| Formula | Symmetry | Theory | Average volume per atom [Å^3/atom] | measured |
|---|---|---|---|---|
| orthorhombic ruthenium tetraphosphide (RuP4) | C222_1, orthorhombic | DFT (PBE) | 15.7 | RuP4 (P-1): volume 15.44 Å³/atom (diffraction) |
| alpha-LiSiON | - | DFT (PBE) | 10.1 | - |
| rhombohedral ordered RbI0.75Br0.25 | R-3m, rhombohedral | r2SCAN+rVV10 | 39.9 | - |
| tetragonal As2 Li1 Ni4 | P4_2/mnm, tetragonal | r2SCAN meta-GGA | 13.0 | - |